First-principles data

Within DFT-r2SCAN, Al4GeHfO10 in Amm2 (remark: without LO-TO splitting) is found to have a highest-frequency Γ mode without LO–TO splitting of 894 cm⁻¹.
Within BEEF-vdW, Hg4MgS4Te in Imm2 is found to have a ΔHf of -0.3 eV/atom.
TiMoPtAl3 in Amm2 was studied in DFT-HSE06, where its lowest optical-branch frequency at the BZ center (negative for an imaginary mode) equals 118.0 cm⁻¹.
scheelite-type SrMoO4 in I4_1/a was studied in DFT-PBEsol, where its ΔHf equals -2.6 eV/atom. Experiment gives it a formation enthalpy of -1549.3 kJ/mol (tetragonal, 298 K).
Within DFT-r2SCAN, MgSi2 in R-3m (constrained to the MgGe2 lattice) is found to have a resistivity–mean free path product in the basal plane of 26.08 10⁻¹⁶ Ω m² and a c-axis resistivity–mean free path product of 14.25 10⁻¹⁶ Ω m².
Within MACE-MPA-0 (machine-learned potential), Ni6InSn in P-6m2 (remark: without LO-TO splitting) is found to have a highest-frequency Γ mode without LO–TO splitting of 239 cm⁻¹.
Within HSE12, Sr2Fe2OS2Br2 in I4/mmm is found to have a total magnetic moment per atom of 0.9 μB/atom.
Sc4Au4Sn3Ge in P-43m was studied in DFT-PBEsol, where its Tr(κL)/3 at 300 K equals 9.722 W/m-K and its isotropic average of the lattice thermal conductivity tensor at 300 K in the absence of isotopic disorder equals 9.780 W/m-K.
Within DFT-r2SCAN, TaVSi2As2 in P4mm (remark: without LO-TO splitting) is found to have a highest-frequency Γ mode without LO–TO splitting of 450 cm⁻¹.
Within r²SCAN+SOC, CsCl-type CoHf (remark: not the ground state) is found to have a calculated band gap of 0.0 eV.
Within HSE12, SiO2 in Pbca is found to have a calculated minimum direct energy gap of 8.625 eV. When SiO2 (P42/mnm) is measured, the optical gap is 8.75 eV (single crystal, 290 K, optical absorption threshold).
Within DFT-PBEsol, Hf3AgCu2 in P4/mmm is found to have a resistivity–mean free path product in the basal plane of 7.951 10⁻¹⁶ Ω m², a c-axis resistivity–mean free path product of 21.93 10⁻¹⁶ Ω m² and a Poisson's ratio (Hill) of 0.424.
Mn3Pt in R-3m was studied in DFT-PBEsol, where its calculated band gap equals 0.0 eV. When Mn3Pt (cubic L1_2, Pm-3m) is measured, the band gap is 0 eV (metallic, no gap).
Within PET-OMat-S (machine-learned potential), ordered Al0.125Ga0.875N in P3m1 is found to have a Tr(κL)/3 at 300 K of 107.9 W/m-K, a phonon thermal conductivity perpendicular to the c-axis at 300 K of 107.0 W/m-K, a κL along the c axis at 300 K of 109.6 W/m-K and an isotropic average of the lattice thermal conductivity tensor at 300 K in the absence of isotopic disorder of 116.0 W/m-K.
Co3Al in Fm-3m was studied in PBEsol+SOC, where its total magnetic moment per atom equals 1.0 μB/atom.
vacancy-ordered double perovskite Rb2SnCl6 (+1% strain applied along the [001] axis) was studied in DFT-HSE06, where its calculated minimum direct energy gap equals 3.863 eV. Measurements on unstrained Rb2SnCl6 (Fm-3m) find an optical gap of 4.42 eV (powder, diffuse reflectance).
Within DFT-r2SCAN, BaSr3Ni4Si4 in I4mm (+2.25% isotropic strain within the (100) plane) is found to have a lattice parameter c of 18.55 Å, a density of 4.086 g/cc, an average nearest-neighbor distance of 2.599 Å, a distance from nickel to the closest atom in its first coordination shell of 2.277 Å, a first-shell Ni bond distance (max.) of 2.290 Å and a lattice strain Δd/d0 of the (100) planes of -1.091 %.
ordered In0.6Al0.4As in Imm2 was studied in DFT (LDA) (remark: doubtful: the gap is so narrow that the bands may be inverted), where its average electron effective mass equals 0.03 mₑ.
Within DFT-r2SCAN, CuAlSn2O6 in R3 (pressure: 8 GPa) is found to have a V/N of 10 Å³/atom.
Within DFT-PBEsol, Fe9AlZn2 in P-3m1 is found to have an energy relative to the composition-weighted average of Fe3Zn and Fe3Al in their Pm-3m forms of -0.587 meV per atom, a Poisson's ratio (Hill) of 0.342, an aggregate compressional wave velocity VP of 5.303 km s⁻¹, a transverse sound velocity vt of the polycrystalline aggregate of 2.597 km s⁻¹ and a Debye temperature ΘD from the average sound velocity of 384.4 K.
In4GeSb2Te in I-42m was studied in CAM-B3LYP, where its calculated band gap equals 2.3 eV.
Ba2ZrPbO6 in Fm-3m was studied in HSE06+BSE, where its index of refraction n at a wavelength of 589 nm accounting for electron-hole attraction equals 2.227.
RbMgBi in P4/nmm (-2.25% isotropic strain within the (110) plane) was studied in B1WC, where its calculated minimum direct energy gap equals 1.291 eV, its E_strain equals 5.783 meV per atom and its mean in-plane stress σ∥ (positive = tensile) equals -1.188 GPa.
Within DFT-PBEsol, Cs4Sr4P2BiAs in I4mm (remark: doubtful) is found to have a reciprocal of the direction-averaged inverse hole effective mass of 0.969 mₑ.